Computed values

According to SOGGA, ordered Hf0.25Ti0.75N (space group Pm-3m) has a volume of 9.9 Å³/atom.
At the r²SCAN level, TiNiGa (space group P-62m) (+1% biaxial strain in the (10-10) plane) shows a volume of 13.8 Å³/atom. In the lab, unstrained TiNiGa (P-62m) shows a volume of 14.08 Å³/atom (diffraction).
According to GGA-PBEsol, MgAgSe2O6 (space group C2/m) (-1.2% uniaxial strain along [100]) has a volume of 14.5 Å³/atom.
At the r²SCAN level, AcBr2I (space group Cmcm) (+1% uniaxial strain along [010]) shows a volume of 35.1 Å³/atom.
According to GGA-PBEsol, TaZrWSi6 (space group Fmm2) has a volume of 14.6 Å³/atom.
According to LDA, RbKAuBi (space group Ama2) has a volume of 33.9 Å³/atom.
According to HSE06, AlPd2Cu (space group Fm-3m) has a volume of 13.7 Å³/atom.
According to PET-OMat-S (machine-learned potential), tetragonal perovskite SRO (space group I4/mcm) (+1% biaxial strain in the (110) plane) has a volume of 12.6 Å³/atom. Experiment gives unstrained SrRuO3 (Pnma) a volume of 12.08 Å³/atom (diffraction).